DFT results

compound  symmetry  method  atomic volume [Å3/atom]  lab value
trigonal LaAgZnAs2  #156  r2SCAN  23  -
K2LaPuS4  P2/m  r2SCAN+rVV10  28  -
CsDyMgCl6  P312  r2SCAN+rVV10  33  -
triclinic C3H5N3O4S  #2  r2SCAN+rVV10  10  volume = 10.46 Å³/atom (288 K, diffraction)
NaAg2HCl4  Fmm2  r2SCAN  22  -
cubic Cs2RbCoCl6  #225  r2SCAN+U+rVV10  30  -
Na2TlAlO4  I-4  r2SCAN  14  -
orthorhombic YZrAg6  #25  r2SCAN  19  -
rhombohedral CaLa2ZrO6  #146  r2SCAN  15  -
monoclinic Sr8Zn2In  #12  r2SCAN  41  -
tetragonal Ho11In6Ge4  #139  r2SCAN  25  -
cubic rubidium fluosilicate (Rb2SiF6)  #225  r2SCAN  16  -